HSEsol run on MnCuPtAu (space group Pmmm), at the lattice parameters of MnIrPtAu finished: magnetic moment = 0.0 μB per atom
HSE06 run on CdNiSnSe4 (space group I-4), at the lattice parameters of CdZnSnSe4 finished: magnetic moment = 0.3 μB per atom
r2SCAN+SOC run on Cs2MoF5 (space group P4/mmm), +0.75% biaxial strain in the (001) plane (remark: not the ground state) finished: magnetic moment = 0.4 μB per atom
HSE06 run on NaGdSe2 (space group R-3m) finished: magnetic moment = 1.8 μB per atom
HSE06 run on MnCu2Ga (space group P4/mmm) (remark: not the ground state; doubtful: it relaxed to a cell whose proportions differ from the given one's by over 8%) finished: magnetic moment = 1.1 μB per atom
HSE06 run on Sr3Co2O6 (space group I4/mmm) finished: magnetic moment = 0.4 μB per atom; vs lab value: Sr3Co2O6 (R-3c): saturation moment per atom 0.4091 μB (powder, in a saturating field, SQUID magnetometry)
MS-PBEl run on Sc2TiZn6 (space group P6/mmm) finished: magnetic moment = 0.1 μB per atom
r2SCAN+D3(BJ) run on VWSe3Te (space group P3m1) finished: magnetic moment = 0.2 μB per atom
HSE06 run on FeBe3 (space group P4/mmm) (remark: not the ground state; doubtful: it relaxed to a cell whose proportions differ from the given one's by over 8%) finished: magnetic moment = 0.0 μB per atom
PBEsol run on MnCo2Ga3 (space group P4/mmm), -1.2% biaxial strain parallel to (110) finished: magnetic moment = 0.4 μB per atom
PBEsol run on CsCoS2 (space group Immm) finished: magnetic moment = 0.1 μB per atom
N12 run on Cu4MnSe4 (space group I-42m), at 8 GPa finished: magnetic moment = 0.3 μB per atom
mBJ run on NiC2N2Se2 (space group C2/m) finished: magnetic moment = 0.3 μB per atom
HSE06 run on CoHgC4N4Se3S (space group P1) finished: magnetic moment = 0.2 μB per atom
LDA run on RbCrS2 (space group R3m), +2% biaxial strain in the (10-10) plane, other dimensions held finished: magnetic moment = 0.8 μB per atom
r2SCAN run on FeAuNi (space group I4mm) finished: magnetic moment = 1.3 μB per atom